Simulation summary

r2SCAN gives RbTaO3 [R3m] an εs of 55.6. In experiments on RbTaO3 (Pm-3m), the static permittivity is 1500 (300 K, LCR meter).
LDA gives BeS2C2N2 [C2, No. 5] an εs of 4.5.
r2SCAN gives PaYPoO6 [Cmcm, No. 63] an εs of 56.8.
r2SCAN gives AlLaSrO4 [I4mm, No. 107] an εs of 19.7. When AlLaSrO4 (tetragonal, I4/mmm) is measured, the static permittivity is 16.8 (approximate).
r2SCAN predicts that SnCaP2Se6 [R3, No. 146] has an εs of 14.3.
r2SCAN+rVV10 predicts that IrNa3F6 [R-3, No. 148] has an εs of 4.7.
r2SCAN+rVV10 gives SrI2 [Pnma, No. 62] an εs of 6.5.
HSE06 predicts that Ti2Lu3Na7O12 [P2, No. 3] has an εs of 18.5.
r2SCAN predicts that LiF [R3m, No. 160] has an εs of 4.2. Experiment gives LiF (Fm-3m) a static permittivity of 9.27 (293 K, at 1 MHz).
r2SCAN+rVV10 gives Sn3BaI8 [R-3m, No. 166] an εs of 29.5.
PBEsol gives Na3Li4Zn3Cl13 [P63] an εs of 5.9.
r2SCAN+rVV10 gives BeN3Cl [C2/m, No. 12] an εs of 4.5.
r2SCAN+rVV10 gives HfTl2Se3 [C2/m, No. 12] an εs of 29.4.
r2SCAN+rVV10 gives TlAg5CdSe4 [Cm] an εs of 28.4.
r2SCAN gives Zr3Ac2O9 [Pmma, No. 51] an εs of 34.4.
r2SCAN gives K2Th2P3F [R-3m] an εs of 18.9.